crystal & space group & system & method & remark & result & expt. \\
\hline
Ni2Ti3O8 (nickel titanium oxide) & #12 & - & r2SCAN meta-GGA & - & mean distance from the Ni site to its 5 nearest neighbours 2.040 Å & - \\
NiAs-type BaO & #194 & biaxially strained by -2.4% in the (11-20) plane & r2SCAN meta-GGA & - & volume 20 Å³ per atom & - \\
Cu2ZnSi2 (copper zinc silicide) & #12 & - & HSE06 hybrid DFT & - & computed band gap 0.0 eV & - \\
Ruddlesden-Popper Sr2SnO4 & #139 & -3% strain applied along the [110] axis & HSE06+BSE & - & refractive index at 589 nm with excitons 2.019 & - \\
WTi2IrO8 & Cmm2 & +0.75% uniaxial strain along [001] & PBEsol+DMFT & - & largest lasting moment of a d shell in the paramagnet 0.068 μB; largest instantaneous moment of a d shell 1.175 μB; mass enhancement of the quasiparticles 1.019 & - \\
Ag7Cu3 intermetallic & #12 & at 4 GPa & r2SCAN+D3(BJ)-ATM & - & density of states within about 0.2 eV of the Fermi level 0.252 states/eV per atom & - \\
Cu2MnGeS4 & #121 & +2% (001) biaxial strain, out-of-plane dimension fixed & rVV10 & - & density of states within about 0.2 eV of the Fermi level 0.118 states/eV per atom; spin polarisation near the Fermi level 23.31 %; largest spin moment on one atom 4.147 μB; energy relative to the unstrained cell 7.037 meV/atom; mean in-plane stress, positive in tension 2.853 GPa & unstrained Cu2MnGeS4 (Pmn21): ordered moment 4.3 μB (for Mn, neutron diffraction) \\
Zr2PdMn3Al2 intermetallic & #156 & spin-paired calculation & r2SCAN meta-GGA & - & density of states within about 0.2 eV of the Fermi level 0.970 states/eV per atom; energy relative to the ferromagnetic start 848.3 meV per Mn atom & - \\
Cs2La2TeSe3 & #156 & - & PBE0 & - & computed smallest direct gap 3.562 eV & - \\
Mo2AlN (molybdenum aluminum nitride) & #194 & - & HSE06 hybrid DFT & - & density of states within about 0.2 eV of the Fermi level 0.405 states/eV per atom & - \\
TiTaS2Te2 & #156 & - & vdW-DF2 & - & volume 26 Å³ per atom & - \\
CuAuSn intermetallic & #139 & +3% (001) biaxial strain, out-of-plane dimension fixed & DFT (PBEsol) & - & density of states within about 0.2 eV of the Fermi level 0.320 states/eV per atom; energy relative to the unstrained cell 19.40 meV/atom; mean in-plane stress, positive in tension 5.329 GPa & - \\
LiNaTa2O6 (lithium sodium tantalum oxide) & #38 & - & HSE06@PBE & - & computed smallest direct gap 4.756 eV & - \\
Fe2C & I4/mcm & - & MS1 & - & magnetic moment 1.3 μB per atom & Fe2C (ε): saturation moment per atom 1.15 μB \\
KFeO3 (potassium iron oxide) & #221 & - & LDA (VWN) & - & computed band gap 0.0 eV & - \\
Mg2PbS3 (magnesium lead sulfide) & #164 & - & B3PW91 & - & computed smallest direct gap 2.992 eV & - \\
CoIrNiSi6 & P3m1 & - & OFR2 & - & volume 14 Å³ per atom & - \\
Fe3Co2Ni5 intermetallic & #156 & - & EAM (force field) & - & bulk modulus 151 GPa & - \\
NdNi4Cu intermetallic & #65 & biaxially strained by +1.5% in the (001) plane & DFT (PBEsol) & - & lattice constant a 4.899 Å; lattice constant b 8.596 Å; lattice constant c 3.913 Å; density 8.921 g/cm³; mean distance to the nearest neighbour 2.474 Å; longest distance from Nd to its first shell of neighbours 3.154 Å & - \\
VTeS & #10 & antiferromagnetic order between adjacent (001) planes & DFT-LDA & - & magnetic moment 0.0 μB per atom & - \\
Cu2HgSiSe4 & #121 & - & MACE-MPA-0 (machine-learned potential) & - & lowest optical phonon at the zone centre (negative if imaginary) 36.03 cm⁻¹ & - \\
BaCaMnCoO5 & I4/mmm & +2% uniaxial strain along [001] & DFT (PBEsol) & - & magnetic moment 0.5 μB per atom & - \\
HfCu4Zn intermetallic & #216 & -1.5% [110] uniaxial strain, lateral dimensions fixed & MS-PBEl & - & density of states within about 0.2 eV of the Fermi level 0.181 states/eV per atom & - \\
Ni5Ag3In4 intermetallic & #156 & +4.5% strain applied along the [11-20] axis & DFT (PBEsol) & doubtful & energy relative to the unstrained cell 3.226 meV/atom & - \\
C8H2F4O4 & #12 & at 4.5 GPa & HSE06+BSE & - & binding energy of the lowest direct exciton 2.605 eV; energy of the lowest bright exciton 3.161 eV; refractive index at 589 nm with excitons 1.772 & - \\
Zr4Ir2Co intermetallic & #166 & at 4 GPa & r2SCAN meta-GGA & - & magnetic moment 0.2 μB per atom & - \\
HfFe6Ir intermetallic & #123 & keeping the VFe6Ir lattice & WC & - & density of states within about 0.2 eV of the Fermi level 0.811 states/eV per atom; spin polarisation near the Fermi level -3.15 %; largest spin moment on one atom 2.432 μB; orbital moment of the most magnetic element 0.081 μB & - \\
Pt3Ni intermetallic & #123 & - & DFT (PBEsol) & - & density of states within about 0.2 eV of the Fermi level 1.490 states/eV per atom; mean Fermi velocity 3.265 10⁵ m/s; spin polarisation near the Fermi level -20.53 %; largest spin moment on one atom 0.784 μB & - \\
BiTlF6 (bismuth thallium fluoride) & #225 & +2.4% strain applied along the [001] axis & GLLB-SC & doubtful: the differences between the cells may be largely numerical noise or rounding & hole mass (harmonic mean over directions) 0.742 m_e & - \\
Pb2SeTe & P4/mmm & - & r2SCAN meta-GGA & - & volume 32 Å³ per atom & - \\
Sb2SeTe2 & #160 & - & rev-vdW-DF2 & doubtful: the gap is so narrow that the bands may be crossed or inverted & computed smallest direct gap 0.123 eV & Sb2SeTe2 (alloy, R-3m): band gap 0.38 eV (4.2 K, infrared transmission) \\
C18H16Cl2N4Pd & #2 & at 1 GPa & r2SCAN+D3(BJ) & doubtful & hole mass (harmonic mean over directions) 5.455 m_e & - \\